Task: estimate the DFT-PBEsol result for rock-salt KCl (Fm-3m).
Answer: density 2.038 g/cm³, mean distance to the nearest neighbour 3.120 Å, lattice constant a 6.240 Å and mean distance from the K site to its 6 nearest neighbours 3.120 Å
When KCl (Fm-3m) is measured, the density is 1.98 g/cm³ (specific gravity) and a = 6.29 Å (298 K).

Task: estimate the DFT-r2SCAN result for HfTiPt2W2 (Imm2).
Answer: density 15.85 g/cm³, mean distance to the nearest neighbour 2.704 Å, lattice constant a 5.070 Å, lattice constant b 5.277 Å, lattice constant c 7.705 Å and mean distance from the Pt site to its 6 nearest neighbours 2.651 Å

Task: estimate the DFT-PBEsol result for orthorhombic FePb₂ (Fmmm).
Answer: density 12.36 g/cm³, mean distance to the nearest neighbour 2.835 Å, lattice constant a 5.448 Å, lattice constant b 9.611 Å, lattice constant c 9.655 Å and mean distance from the Pb site to its 15 nearest neighbours 3.306 Å

Q: What does DFT-PBEsol give for trigonal Mo₂Ge (P3̄1m)?
A: The density is 8.094 g/cm³, the mean distance to the nearest neighbour is 2.417 Å, the lattice constant a is 5.587 Å, the lattice constant c is 6.024 Å and the mean distance from the Ge site to its 6 nearest neighbours is 2.564 Å.

Q: What does DFT-HSE06 give for In2AlGaSbAs3 (Cm)?
A: The density is 5.159 g/cm³, the mean distance to the nearest neighbour is 2.543 Å, the lattice constant a is 8.503 Å, the lattice constant b is 8.462 Å, the lattice constant c is 7.367 Å and the β of the conventional cell is 125.2 °.

Task: estimate the DFT-r2SCAN result for orthorhombic La₂S₂Se (Immm).
Answer: density 4.182 g/cm³, mean distance to the nearest neighbour 2.909 Å, lattice constant a 4.338 Å, lattice constant b 5.568 Å, lattice constant c 13.84 Å and mean distance from the La site to its 6 nearest neighbours 2.936 Å

Q: What does DFT-r2SCAN give for tetragonal ZnY₂ScC (P4/mmm)?
A: The density is 4.634 g/cm³, the mean distance to the nearest neighbour is 2.532 Å, the lattice constant a is 4.936 Å, the lattice constant c is 4.415 Å and the mean distance from the Zn site to its 12 nearest neighbours is 3.371 Å.

Task: estimate the DFT-HSE06 result for monoclinic BaCaH₂O₂At₂ (Cm).
Answer: density 5.053 g/cm³, mean distance to the nearest neighbour 1.893 Å, lattice constant a 12.77 Å, lattice constant b 4.418 Å, lattice constant c 7.830 Å and β of the conventional cell 110.1 °

Q: What does DFT-r2SCAN give for tetragonal CaPdAu₆ (I4/mmm)?
A: The density is 15.33 g/cm³, the mean distance to the nearest neighbour is 2.885 Å, the lattice constant a is 4.078 Å, the lattice constant c is 17.30 Å and the mean distance from the Ca site to its 12 nearest neighbours is 2.949 Å.

Task: estimate the DFT-r2SCAN result for trigonal CdPbSeTe (P3m1).
Answer: density 5.918 g/cm³, mean distance to the nearest neighbour 2.847 Å, lattice constant a 4.516 Å, lattice constant c 16.71 Å and mean distance from the Pb site to its 4 nearest neighbours 3.031 Å

Q: What does DFT-r2SCAN give for LiAlSe2 (I-42d)?
A: The density is 3.434 g/cm³, the mean distance to the nearest neighbour is 2.436 Å, the lattice constant a is 5.870 Å, the lattice constant c is 10.77 Å and the mean distance from the Li site to its 4 nearest neighbours is 2.557 Å.

Task: estimate the DFT-r2SCAN result for orthorhombic mercuric sulfate (HgSO₄) (Pmn2₁).
Answer: density 6.391 g/cm³, mean distance to the nearest neighbour 1.610 Å, lattice constant a 6.652 Å, lattice constant b 4.787 Å, lattice constant c 4.841 Å and mean distance from the Hg site to its 6 nearest neighbours 2.449 Å
In the lab, it shows a density of 6.47 g/cm³ (orthorhombic, 298 K) and a = 6.581, b = 4.785, c = 4.821 Å (diffraction, on the paper's own axes).

Task: estimate the DFT-PBEsol result for tetragonal MnPtAg (I4mm).
Answer: density 13.00 g/cm³, mean distance to the nearest neighbour 2.638 Å, lattice constant a 3.165 Å, lattice constant c 9.123 Å and mean distance from the Mn site to its 14 nearest neighbours 2.871 Å

Task: estimate the r2SCAN+rVV10 result for ScInSb2Se6 (R3m).
Answer: density 5.583 g/cm³, mean distance to the nearest neighbour 2.748 Å, lattice constant a 3.964 Å, lattice constant c 57.51 Å and mean distance from the Se site to its first shell of neighbours 2.828 Å

Q: What does DFT-r2SCAN give for cubic Ti₆In₂O (Fm3̄m)?
A: The density is 6.101 g/cm³, the mean distance to the nearest neighbour is 2.343 Å, the lattice constant a is 8.340 Å and the mean distance from the In site to its 12 nearest neighbours is 2.950 Å.

Q: What does DFT-r2SCAN give for rhombohedral Zr₂IrNi₃ (R3̄m)?
A: The density is 10.51 g/cm³, the mean distance to the nearest neighbour is 2.604 Å, the lattice constant a is 4.891 Å, the lattice constant c is 12.60 Å and the mean distance from the Zr site to its 16 nearest neighbours is 2.950 Å.

Q: What does DFT-r2SCAN give for YHfNO2 (I212121)?
A: The density is 7.962 g/cm³, the mean distance to the nearest neighbour is 2.135 Å, the lattice constant a is 5.643 Å, the lattice constant b is 5.762 Å, the lattice constant c is 8.041 Å and the mean distance from Hf to its 6 nearest neighbours is 2.120 Å.

Task: estimate the DFT-r2SCAN result for zincblende aluminum arsenide (+1.5% biaxial strain in the (110) plane).
Answer: density 3.618 g/cm³, mean distance to the nearest neighbour 2.468 Å, shortest distance from Al to its first shell of neighbours 2.468 Å, longest distance from Al to its first shell of neighbours 2.486 Å and strain normal to the (110) plane -0.807 %
Experimentally, unstrained AlAs (zincblende, F-43m) has a density of 3.76 g/cm³ (calculated from lattice parameter).

Task: estimate the r2SCAN+D3(BJ) result for trigonal NbMoSSe₃ (P3m1).
Answer: density 6.149 g/cm³, mean distance to the nearest neighbour 2.518 Å, lattice constant a 3.350 Å, lattice constant c 12.72 Å and mean distance from the Mo site to its 6 nearest neighbours 2.534 Å

Q: What does DFT-r2SCAN give for cubic calcium hexafluorozirconate (Fm3̄m) (+2.4% biaxial strain in the (001) plane)?
A: The density is 2.509 g/cm³, the mean distance to the nearest neighbour is 2.052 Å, the shortest distance from Ca to its first shell of neighbours is 2.237 Å, the longest distance from Ca to its first shell of neighbours is 2.337 Å and the strain normal to the (001) plane is -0.310 %.

Task: estimate the DFT-r2SCAN result for cubic PtCu₂ (Fm3̄m).
Answer: density 11.34 g/cm³, mean distance to the nearest neighbour 2.484 Å, lattice constant a 5.737 Å and mean distance from the Cu site to its 4 nearest neighbours 2.484 Å

Q: What does DFT-r2SCAN give for orthorhombic In₄Sb₃Bi (Amm2)?
A: The density is 5.948 g/cm³, the mean distance to the nearest neighbour is 2.850 Å, the lattice constant a is 4.667 Å, the lattice constant b is 9.364 Å, the lattice constant c is 13.21 Å and the mean distance from the Sb site to its 4 nearest neighbours is 2.850 Å.

Q: What does DFT-PBEsol give for tetragonal tin monoselenide (SnSe) (I4/m)?
A: The density is 5.181 g/cm³, the mean distance to the nearest neighbour is 2.707 Å, the lattice constant a is 11.40 Å, the lattice constant c is 3.900 Å and the mean distance from Se to its 4 nearest neighbours is 2.841 Å.
Experimentally, SnSe (orthorhombic, Pnma) has a density of 6.18 g/cm³.

Q: What does DFT-r2SCAN give for B6As3PSb2 (P1)?
A: The density is 5.321 g/cm³, the mean distance to the nearest neighbour is 2.056 Å, the lattice constant a is 5.995 Å, the lattice constant b is 5.996 Å, the lattice constant c is 6.000 Å and the mean distance from As to its 4 nearest neighbours is 2.088 Å.